Simulation summary

SrC2N2S2 (space group #15) (-0.8% uniaxial strain along [010]) was studied in DFT (PBE), where its energy relative to the unstrained cell equals 0.094 meV/atom and its uniaxial stress, positive in tension equals -0.182 GPa.

ordered Ge0.5Si0.5O2 (space group #216) was studied in DFT (PBEsol), where its density equals 2.358 g/cm³ and its mean distance to the nearest neighbour equals 1.638 Å.

Within DFT-LDA, Nb3MoS5Se3 (space group Pm) is found to have a calculated band gap of 0.00 eV.

ordered W0.25Mo0.75Se2 (space group #187) (+1.5% biaxial strain in the (0001) plane) was studied in rev-vdW-DF2, where its strain normal to the (0001) plane equals -0.684 %.

Bi2O2Te (space group R3m) (at 8 GPa) was studied in rev-vdW-DF2, where its lattice constant a equals 3.805 Å, its lattice constant c equals 22.83 Å, its density equals 10.05 g/cm³, its mean distance to the nearest neighbour equals 2.526 Å, its shortest distance from Te to its first shell of neighbours equals 2.935 Å and its longest distance from Te to its first shell of neighbours equals 2.935 Å.

Within PBE+D3(BJ), WNbS2Se2 (space group P3m1) is found to have a density of 7.165 g/cm³, a mean distance to the nearest neighbour of 2.478 Å, a lattice constant a of 3.288 Å, a lattice constant c of 12.35 Å and a mean distance from the Nb site to its 6 nearest neighbours of 2.515 Å.

Within LDA+U, V2O2Te (space group #109) is found to have a density of states within about 0.2 eV of the Fermi level of 0.357 states/eV per atom, a spin polarisation near the Fermi level of 70.93 % and a largest spin moment on one atom of 1.877 μB.

Within rev-vdW-DF2, Ge2Al2Te5 (space group P-3m1) (+2.4% biaxial strain in the (0001) plane) (remark: doubtful) is found to have a density of states within about 0.2 eV of the Fermi level of 0.104 states/eV per atom.

Within MACE-MPA-0 (machine-learned potential), PbB2GeO6 (space group #148) is found to have a formation energy of -2.10 eV per atom.

When FeMnAs (P4/nmm) is measured, the volume is 14.00 Å³/atom (diffraction). Within PET-OMat-S (machine-learned potential), FeMnAs (space group #129) is found to have a volume of 13.6 Å³ per atom.

Within DFT (PBE), MoZrN2 (space group #164) (+1.5% biaxial strain in the (0001) plane, other dimensions held) (remark: doubtful) is found to have a density of states within about 0.2 eV of the Fermi level of 0.370 states/eV per atom.

Within CHGNet 0.3.0+D3(BJ) (machine-learned potential), MnCd2S3 (space group #44) (+2.25% uniaxial strain along [010]) is found to have an energy relative to the unstrained cell of 0.656 meV/atom and a uniaxial stress, positive in tension of 0.443 GPa.

Within DFT (PBE), strontium aluminum niobate (space group #123) (remark: doubtful) is found to have an electron effective mass of 0.41 electron masses.

RhLaGe3 (space group #107) (+1% biaxial strain in the (001) plane) was studied in DFT (PBE), where its volume equals 20.5 Å³ per atom.

ordered Sn0.25Ge0.75S0.25Se0.75 (space group #6) (at 4 GPa) was studied in rev-vdW-DF2 (remark: doubtful: the gap is so narrow that the bands may be inverted), where its electron effective mass equals 0.17 electron masses.

Within revTPSS, NbInS2Se2 (space group #6) (remark: doubtful: it includes the strain energy of another functional's geometry) is found to have a formation energy of -0.58 eV per atom.

W3Ge2Si4 (space group #42) (-0.8% biaxial strain in the (010) plane) was studied in DFT (PBEsol) (remark: doubtful), where its density of states within about 0.2 eV of the Fermi level equals 0.113 states/eV per atom.

hafnium(IV) silicate (space group #14) was studied in GW (G0W0 from PBE), where its calculated smallest direct gap equals 4.853 eV.

ordered Sc0.25Ga0.75N (space group #221) (+1% biaxial strain in the (110) plane) was studied in rSCAN, where its calculated band gap equals 0.23 eV.

Within GFN1-xTB (tight binding), GaB3N2P2 (space group #8) is found to have a hole mass (harmonic mean over directions) of 0.375 m_e, a shear modulus (Hill average) of 79.81 GPa, a Young's modulus (Hill average) of 204.9 GPa, a Poisson's ratio (Hill average) of 0.284 and a Vickers hardness (empirical estimate) of 12.05 GPa.

Within AM05, HgLiNaTe2 (space group #115) is found to have an elastic Debye temperature of 152.1 K.

Within hybrid DFT (HSE06), a sheet of GeBiInTe4 (remark: doubtful) is found to have an ionization energy of 5.42 eV.

Within DFT (PBE), V2TaMoC4 (space group C2/m) is found to have a calculated band gap of 0.00 eV.

Within MS2, Mo2NaO4 (space group #141) (remark: doubtful: the average over energy may be far from the value at the Fermi level itself, and can even change the other way) is found to have a density of states within about 0.4 eV of the Fermi level of 0.436 states/eV per atom.